DFT results

## SnAl<sub>2</sub>SrO<sub>6</sub> in R32, rhombohedral
SevenNet-0 (machine-learned potential) results
lowest ω<sub>opt</sub>(Γ) (< 0 if imaginary): -213.9 cm^-1

## Nb<sub>2</sub>BiGe<sub>2</sub>Sb in P4mm, tetragonal
PET-MAD-S 1.6 (machine-learned potential) results
volume per atom: 19.8 Å^3/atom

## ZnCd<sub>3</sub>Se<sub>4</sub> in P3m1, trigonal, (0001) in-plane biaxial strain of -2.25%, no out-of-plane cell relaxation
MACE-MPA-0 (machine-learned potential) results
strain energy: 9.188 meV atom⁻¹
average in-plane stress (tensile positive): -2.399 GPa

## 6H-SiC in P63mc, started as P63mc (form 2)
DFT-LDA results
volume per atom: 10.2 Å^3/atom
experimental value: volume = 10.36 Å³/atom (6-layer polytype, diffraction)

## GeSSe in Pc, monoclinic
PET-OMAD-S (machine-learned potential) results
volume per atom: 25.1 Å^3/atom

## Mo<sub>2</sub>ZnMgO<sub>8</sub> in P2, monoclinic
GGA-PBE results
remark: doubtful
harmonic mean of the directional hole effective masses: 2.533 mₑ

## NiPdSi<sub>2</sub> in P2<sub>1</sub>, monoclinic, -0.5% biaxial strain parallel to (010)
GGA-PBE results
volume per atom: 13.1 Å^3/atom

## Ti<sub>3</sub>SrBa<sub>2</sub>O<sub>9</sub> in P-3m1, trigonal, -3% [11-20] uniaxial strain
GGA-PBE results
m<sub>e</sub>*: 0.58 mₑ

## HfAl<sub>2</sub>SrO<sub>6</sub> in P-3m1, trigonal
MACE-MPA-0 (machine-learned potential) results
bulk modulus: 150 GPa

## Hf<sub>2</sub>LaKO<sub>6</sub> in P4/mmm, tetragonal
GGA-PBE results
remark: doubtful
harmonic mean of the directional hole effective masses: 1.627 mₑ

## SnGe<sub>3</sub> in P-3m1, trigonal, (0001) in-plane biaxial strain of +4.5%, no out-of-plane cell relaxation
GGA-PBE results
remark: without LO-TO splitting
highest optical phonon frequency at Γ: 238 cm^-1

## Ba<sub>2</sub>F<sub>2</sub>ClI in P4mm, tetragonal, -1% [110] uniaxial strain
GGA-PBEsol results
remark: without LO-TO splitting
highest optical phonon frequency at Γ: 276 cm^-1

## TaSiC<sub>2</sub> in P3m1, trigonal, -3.6% [0001] uniaxial strain
SevenNet-l3i5 (machine-learned potential) results
strain energy: 12.13 meV atom⁻¹
uniaxial tensile stress (negative in compression): -8.618 GPa

## TaMnP<sub>2</sub> in P-3m1, trigonal
MACE-MPA-0 (machine-learned potential) results
shear modulus (VRH average): 84.37 GPa
Hill-averaged Young's modulus: 214.7 GPa
c<sub>11</sub>: 215.5 GPa
c<sub>12</sub>: 105.0 GPa
c<sub>13</sub>: 133.0 GPa
c<sub>33</sub>: 260.2 GPa

## Sc3InAlN5 in R3m
PET-OMat-S+D3(BJ) (machine-learned potential) results
volume per atom: 10.9 Å^3/atom

## Rb<sub>5</sub>PBr<sub>2</sub> in P4/mmm, tetragonal
GGA-PBEsol results
formation energy per atom: -0.89 eV atom⁻¹